With vdW-DF3-opt2, we obtain for defect chalcopyrite CdAl2Te4 [I-4] a volume of 32.4 Å³ per atom. Calculations on C1 Si9 [Imm2] with r2SCAN yield a volume of 17.8 Å³ per atom. With PET-OMAD-S (machine-learned potential), we obtain for Br6 In1 Rb2 Sc1 [R3̄] a volume of 35.4 Å³ per atom. Calculations on ordered Sn₀.₃₇₅Ge₀.₃₇₅Si₀.₂₅ [R3m] with r2SCAN yield a volume of 26.5 Å³ per atom. Calculations on Pd1 Pt1 Sb1 [F4̄3m] with PBEsol yield a volume of 19.5 Å³ per atom. Calculations on Tl6WO12 [R-3] with revPBE0 yield a volume of 13.7 Å³ per atom. With vdW-DF3-opt1, we obtain for lanthanum indate [P6₃/mmc] (-1% strain applied along the [112̄0] axis) a volume of 15.6 Å³ per atom. In the lab, unstrained LaInO3 (Pnma) shows a volume of 13.97 Å³/atom (295 K, diffraction). With r2SCAN, we obtain for YScGa2O4Se2 [I4mm] a volume of 15.8 Å³ per atom. Calculations on ordered Mg₀.₅Cd₀.₅S₀.₅Se₀.₅ [Pmm2] ((010) in-plane biaxial strain of +0.8%) with BEEF-vdW yield a volume of 27.0 Å³ per atom. Calculations on Nb1 Pt3 V1 Zn1 [I4/mmm] with HSE06 yield a volume of 14.7 Å³ per atom. Calculations on MgTi2C [P63/mmc] with MACE-MPA-0 (machine-learned potential) yield a volume of 14.9 Å³ per atom. Calculations on Ba1 Ir1 O6 Si1 [P312] with HSE06 yield a volume of 13.7 Å³ per atom. With PET-OMat-S (machine-learned potential), we obtain for Cd1 Cu2 O4 [I4₁/amd] a volume of 13.1 Å³ per atom. Calculations on Ag1 Ti1 Zr2 [P4/mmm] with MS1 yield a volume of 20.0 Å³ per atom. With r2SCAN, we obtain for Ag2 Ga2 La1 Sr1 [P3̄m1] (+1.2% strain applied along the [112̄0] axis) a volume of 25.2 Å³ per atom. Calculations on Ir1 Rh3 [Cmmm] with r2SCAN yield a volume of 13.8 Å³ per atom.